First-principles data

MgIr3 in Imm2, orthorhombic, (121) slab | r2SCAN | surface energy σ 2.29 J/m^2
Sn2O3 in P2_1/c, monoclinic | the study of doping limits (r2SCAN+rVV10, against HSE06's band edges) | p-type pinning energy relative to the VBM 0.05 eV | n-type doping limit (E_CBM − EF) -0.20 eV
Bi4GeTe7 in P-3m1, trigonal | r2SCAN+rVV10 | G-modulus 21 GPa | Young's modulus E 51 GPa
Zr2In3 in P4/m | r2SCAN+rVV10 | ΔEf -0.44 eV per atom
GaAl2N3 in Cm, start: r²SCAN | GW (G0W0@r2SCAN) | calculated band-gap energy 5.23 eV; vs experiment: GaAl2N3 (alloy, P63mc): band gap 4.87 eV (film, optical transmittance and reflectance)
AgHg2GaS4 in I-42m, tetragonal | DD-RSH-CAM with spin-orbit coupling | calculated band-gap energy 1.51 eV
AlTi4N3 MAX phase, (10-10) slab | PBEsol | surface energy σ 2.01 J/m^2
MnPd4 in Cmmm, orthorhombic | r2SCAN | V/N 14.9 Å3/atom